Calculated properties

IrAgCu2 (P3m1); PBEsol (remark: doubtful); resistivity from phonons at 300 K (along c) 13.64 μΩ cm
cubic ordered K1.75Li0.25S (P-43m); vdW-DF2 (remark: doubtful: the cell and its end members may not have kept one structure); energy of mixing from Li2S and K2S in the Fm-3m structure 67.32 meV/atom
rock salt CaS, under 4 GPa; GW (G0W0@LDA); computed smallest direct gap 4.855 eV [experiment: CaS (NaCl structure, Fm-3m) at ambient pressure: smallest direct gap 5.34 eV (2 K, at X)]
cubic Li2S; PBEsol (remark: without LO-TO splitting); top optical phonon 385 cm⁻¹ [experiment: highest zone-centre phonon 373 cm⁻¹ (powder, Raman spectroscopy)]
rock salt ZrN (Fm-3m), -2.25% (001) biaxial strain, out-of-plane dimension fixed; PBEsol; mean distance to the nearest neighbour 2.225 Å; shortest distance from Zr to its first shell of neighbours 2.225 Å; longest distance from Zr to its first shell of neighbours 2.276 Å
AlB2-type HfB2 (P6/mmm), under 10 GPa; PET-OMAD-S (machine-learned potential); volume 9.4 Å³ per atom [experiment: HfB2 (P6/mmm) at ambient pressure: volume 9.90 Å³/atom (diffraction)]
cubic CoAsS (P2_13); PBEsol; density 6.629 g/cm³; mean distance to the nearest neighbour 2.266 Å; lattice constant a 5.498 Å; mean distance from the Co site to its 6 nearest neighbours 2.287 Å [experiment: density 6330 kg/m³, or 6.33 g/cm³ (cobaltite), a = 5.61 Å (cobaltite)]
NiSi2 (Fm-3m), at 15 GPa; r2SCAN; density of states within about 0.2 eV of the Fermi level 0.255 states/eV per atom; mean Fermi velocity 6.147 10⁵ m/s; Drude plasma energy (mean over directions) 5.208 eV; resistivity times mean free path, ρλ (mean over directions) 14.57 10⁻¹⁶ Ω m² [experiment: NiSi2 (Fm-3m) at ambient pressure: plasma energy 4.6 eV]
Hf3TiC4 (Pm-3m); PBEsol; energy of formation -0.96 eV per atom
V2AlC MAX phase, under 3 GPa; LDA; volume 11.3 Å³ per atom
trigonal ordered In0.5Al0.5P (P3m1), -4.5% equibiaxial strain in (0001); PBEsol; longitudinal speed of sound in a polycrystal 6.053 km/s; transverse speed of sound in a polycrystal 3.031 km/s; elastic Debye temperature 365.2 K
tetragonal ordered Mg0.5Zn0.5Se (P-4m2); PBE0@PBE; computed band gap 3.53 eV